Calculated properties

r2SCAN+rVV10 predicts that Hf1 S1 Se1 in P6_3mc (uniaxial strain ∥ [1-100]: +1.5%) has a mean atomic volume of 24.2 Å³/atom.
PET-OMat-S (machine-learned potential) gives Ag1 Lu1 Mo2 O8 in P-3m1 (under an applied pressure of 20 GPa) a mean atomic volume of 13.4 Å³/atom.
PET-OMat-S (machine-learned potential) gives Ge5 Pb3 Se2 Te6 in Cm a mean atomic volume of 30.2 Å³/atom.
DFT (r2SCAN) predicts that Ca1 Ir2 Sn7 in I4/mmm has a mean atomic volume of 23.4 Å³/atom.
Experimentally, BiF3 (Fm-3m) has a volume of 12.10 Å³/atom (295 K, diffraction). r2SCAN+rVV10 gives bismuth(III) fluoride (BiF3) in Cmcm a mean atomic volume of 13.1 Å³/atom.
DFT (PBEsol) predicts that Ga2 In3 P5 in P4/mmm has a mean atomic volume of 20.3 Å³/atom.
DFT (r2SCAN) predicts that SrVCoP2 in I-4m2 (remark: doubtful) has a mean atomic volume of 18.0 Å³/atom.
DFT (r2SCAN) gives Ag2 Al2 Cu1 in C2/m a mean atomic volume of 15.2 Å³/atom.
SevenNet-l3i5+D3(BJ) (machine-learned potential) gives C4F6 in R-3m (+3% biaxial strain in the (0001) plane) a mean atomic volume of 13.7 Å³/atom.
MS-PBEl gives Al4 Ta3 in Immm a mean atomic volume of 16.4 Å³/atom.
DFT (r2SCAN) gives As1 B1 In4 N4 in R3m (under an applied pressure of 1 GPa) a mean atomic volume of 15.8 Å³/atom.
DFT (r2SCAN) predicts that Ge1 Mn1 Sc1 in P4/nmm has a mean atomic volume of 17.9 Å³/atom.